formula	space group	case	theory	theoretical VBM–CBM gap [eV]	experiment
HfPtNiGa	P-6m2, #187	-	HISS	0.00	-
Mn4GaAl	Cmmm	-2.4% biaxial strain in the (001) plane	HSE06	0.00	-
ordered In0.5Ga0.5N	R-3m, #166	+1.6% biaxial strain in (10-10), no Poisson relaxation	PBEsol	0.35	In0.5Ga0.5N (alloy, wurtzite, P63mc): band gap 1.75 eV (film, 295 K, optical absorption)
HfTi5C6	P-3m1, #164	-	SCAN	0.00	-